First-principles data

Task: estimate the PBE result for tetragonal O3PbTi (+3% axial strain in the [001] direction) (remark: doubtful: it relaxed to a cell whose proportions differ from the given one's by over 8%).
Answer: V/N 14 Å³ per atom
Measurements on unstrained O3PbTi (P4mm) find a volume of 12.66 Å³/atom (90 K, diffraction).

Task: estimate the PBE result for AuNi7 [P4/mmm] (-4.5% biaxial strain parallel to (001), zero out-of-plane strain).
Answer: net magnetic moment μ 0.5 μB per atom

Q: What does PBEsol give for MnZnC2O6 [R-3] (remark: without LO-TO splitting)?
A: The top zone-centre optical mode is 1401 cm^-1.

Task: estimate the PET-OMAD-S (machine-learned potential) result for BiCdPRu [R3m].
Answer: c44 15.02 GPa, Voigt-Reuss-Hill Poisson ratio ν_VRH 0.417, speed of sound (longitudinal, polycrystalline) 3.149 km/s, isotropic aggregate VS 1.189 km/s and Debye temperature from elastic constants 145.4 K

Q: What does PBE give for C4Lu4Mn13 [Cmmm]?
A: The heat of formation is 0.0 eV atom⁻¹.

Task: estimate the r²SCAN+rVV10 result for BP [P63/mmc] (remark: doubtful: the gap is so narrow that the bands may be crossed or inverted).
Answer: calculated electronic band gap 0.1 eV
In the lab, BP (adamantine, F-43m) shows a band gap of 2.0 eV (300 K).

Task: estimate the MACE-MPA-0 (machine-learned potential) result for Fe3O5 [Amm2] (remark: doubtful).
Answer: compression modulus 149 GPa

Task: estimate the LDA result for AuCs2I6In [P4/mmm].
Answer: density of states within about 0.2 eV of the Fermi energy 0.122 states/eV per atom

Q: What does PBE give for BaInScSi2 [Cmmm]?
A: The V/N is 25 Å³ per atom.

Q: What does LAK give for SiO2 [I41/amd]?
A: The ΔE (vs. P6322 phase) is 272.9 meV atom⁻¹.

Task: estimate the PBE result for Ag4CuAuIn2 [Pmm2].
Answer: ρ 10.47 g/cc, mean nearest-neighbour (NN) spacing 2.894 angstrom, length of lattice vector a 4.744 angstrom, unit-cell parameter b 5.903 angstrom, unit-cell edge length c 5.221 angstrom and ⟨dNN⟩ (Au site, 12-fold coordination) 2.972 angstrom

Task: estimate the PBEsol result for wolframite-type NbO4Sc [P2/c] (+2% biaxial strain parallel to (001), zero out-of-plane strain).
Answer: effective mass of electrons 1.63 mₑ